Simulation summary

When ZnGa2SiO6 [P4/mmm, no. 123] (at the lattice parameters of ZnIn2SiO6) is calculated with r²SCAN, the N(E) within ~0.2 eV of E_F is 0.347 states/eV per atom.

We ran PBEsol on SnGeSi2O8 [Cmm2, no. 35] and found that its hole eff. mass (directional harmonic avg.) is 1.352 m₀.

When MgCo2SnO6 [Amm2, no. 38] is calculated with r²SCAN, the maximum site-projected spin moment is 2.850 Bohr magnetons.

When zinc-blende gallium bismide [F-43m, no. 216] is calculated with PBE, the atomic volume is 33.9 A^3/atom.

When elemental iron [Im-3m, no. 229] (Fmmm symmetry prior to relaxation) is calculated with LDA, the atomic volume is 10.4 A^3/atom. When it is measured, the volume is 11.76 Å³/atom (298 K, diffraction).

We ran PBE0 on scandium orthoarsenate [I-4, no. 82] (at the lattice parameters of ScPO4) and found that its theoretical minimum direct band gap is 7.202 eV.

We ran PET-OMat-S (machine-learned potential) on MnCo7 [P4/mmm, no. 123] (remark: without LO-TO splitting) and found that its maximum zone-center phonon frequency (no LO-TO splitting) is 265 cm^-1.

When Ba3Zr2NbO9 [P4/mmm] is calculated with SevenNet-0 (machine-learned potential), the elastic stiffness constant C44 is 70.05 GPa, the Poisson's ratio (Voigt–Reuss–Hill average) is 0.277, the longitudinal sound speed in the polycrystalline material is 6.512 km/s, the speed of sound (shear waves, polycrystal) is 3.619 km/s and the Θ_D (elastic) is 485.6 K.

We ran PBEsol on HfTa2O6 [I4/mmm, no. 139] and found that its crystal density is 11.42 g/cm^3, its mean nearest-neighbour (NN) spacing is 2.148 angstrom, its lattice constant a is 3.537 angstrom, its c-axis length is 14.79 angstrom and its mean Ta-site bond distance (CN = 8) is 2.148 angstrom.

When MoCoAl10 [R-3, no. 148] is calculated with EAM (force field) (remark: doubtful: it relaxed to a cell whose proportions differ from the given one's by over 8%; without LO-TO splitting), the maximum zone-center phonon frequency (no LO-TO splitting) is 298 cm^-1.

We ran r²SCAN on W3Mo5N8 [Pmm2] (Pmm2 order with 44% unlike pairs) and found that its atomic volume is 10.0 A^3/atom.

When CuAu-type In0.5Ga0.5As (biaxial ε_∥ = +0.75%, (001) plane) is calculated with PBE, the atomic volume is 26.8 A^3/atom.

We ran optB86b-vdW on TlGaSeTe [Fmmm, no. 69] (+1.6% uniaxial deformation along [100]) and found that its theoretical E_g is 0.20 eV.

When B2NAs [P-6m2, no. 187] is calculated with GFN1-xTB (tight binding) (remark: doubtful: it relaxed to a cell whose proportions differ from the given one's by over 8%; without LO-TO splitting), the maximum zone-center phonon frequency (no LO-TO splitting) is 1282 cm^-1.

We ran GLLB-SC on InAl2Sb3 [P3m1, no. 156] and found that its hole eff. mass (directional harmonic avg.) is 0.140 m₀.

When TiGeSiO6 [P2, no. 3] (-2.4% uniaxial deformation along [001]) is calculated with MACE-MPA-0 (machine-learned potential), the strain-induced change in total energy is 2.059 meV atom⁻¹ and the tension-positive uniaxial stress is -1.582 GPa.

We ran optB88-vdW on Zr2NbMoC4 [R3m, no. 160] and found that its N(E) within ~0.2 eV of E_F is 0.352 states/eV per atom.

When ZrNb5CN5 [P3m1, no. 156] (pressurized to 8 GPa) is calculated with r²SCAN, the theoretical E_g is 0.00 eV.

When rhombohedral barium metatitanate is calculated with HSEsol, the theoretical E_g is 3.60 eV. Experiment gives BaTiO3 (perovskite) a band gap of 3.2 eV (approximate, undoped).

When magnesium monoxide is calculated with WC (remark: doubtful: it includes the strain energy of another functional's geometry), the relative total energy (R-3m phase taken as zero) is -59.62 meV atom⁻¹.

When cubic perovskite strontium tin oxide is calculated with GLLB-SC (remark: doubtful), the hole eff. mass (directional harmonic avg.) is 1.472 m₀.

When Cs3LuBr6 [Fm-3m, no. 225] (pressurized to 0.5 GPa) is calculated with RPBE, the average electron effective mass is 0.36 m₀.

When ScCu2GaO4 [P-3m1] is calculated with PBEsol, the lattice constant a is 3.092 angstrom, the c-axis length is 11.39 angstrom, the crystal density is 5.383 g/cm^3, the mean nearest-neighbour (NN) spacing is 1.884 angstrom, the minimum first-shell distance around O is 1.820 angstrom and the longest O bond length in the first coordination shell is 2.032 angstrom.

When MnFe2Ni9 [P-3m1, no. 164] (biaxial ε_∥ = +1.5%, (0001) plane) is calculated with PBE, the N(E) within ~0.4 eV of E_F is 0.802 states/eV per atom, the spin polarization P close to the Fermi level is -37.69 % and the maximum site-projected spin moment is 3.170 Bohr magnetons.

When Mg2Sb [Fm-3m] is calculated with PBE, the lowest optical phonon frequency at Γ (imaginary shown as negative) is 157.6 cm^-1.

When CoFe2Ni [P4mm, no. 99] is calculated with PBEsol, the theoretical E_g is 0.00 eV.

We ran PBEsol on MgAg2In [Fm-3m] (on the lattice of MgAg2Cd) and found that its N(E) within ~0.2 eV of E_F is 0.201 states/eV per atom and its Fermi-surface average of v_F is 14.18 10⁵ m/s.

When AuCu6 [R-3m, no. 166] is calculated with EAM (force field), the incompressibility is 124 GPa.

We ran RPBE on HfWO5 [Pmn21, no. 31] (-0.5% uniaxial deformation along [100]) (remark: doubtful) and found that its hole eff. mass (directional harmonic avg.) is 1.592 m₀.

When NbWO4 [P21/c] (at 4 GPa) is calculated with SCAN, the theoretical E_g is 0.00 eV.

When Au2In6Sn [P-3m1, no. 164] (biaxial ε_∥ = +1.2%, (0001) plane) is calculated with r²SCAN (remark: doubtful), the N(E) within ~0.4 eV of E_F is 0.316 states/eV per atom and the strain-induced change in total energy is 2.544 meV atom⁻¹.

When brucite-type H2CdO2 ((0001) biaxial strain, ε_∥ = -2.4%, ε_⊥ = 0) is calculated with PBE+D3(BJ), the theoretical minimum direct band gap is 2.151 eV.